Q: What does HSE06 give for monoclinic Ni3AgSn2Sb [Cm, monoclinic] (under biaxial strain of -1.5% in the (100) plane)?
A: The volume is 17.0 Å³ per atom.

Q: What does HSE06+D3 give for naphthalene (C10H8)?
A: The volume is 9.5 Å³ per atom.
When C10H8 (P21/c) is measured, the volume is 9.50 Å³/atom (80 K, diffraction).

Q: What does r2SCAN give for monoclinic Ag2ZnSnSTe3 [Cm, monoclinic] (under biaxial strain of +2% in the (001) plane)?
A: The volume is 30.0 Å³ per atom.

Task: estimate the r2SCAN result for tetragonal barium lithium orthosilicate [I-42m, tetragonal] (under biaxial strain of +2% in the (100) plane).
Answer: volume 12.6 Å³ per atom
When unstrained Li2BaSiO4 (P63cm) is measured, the volume is 12.55 Å³/atom (298 K, diffraction).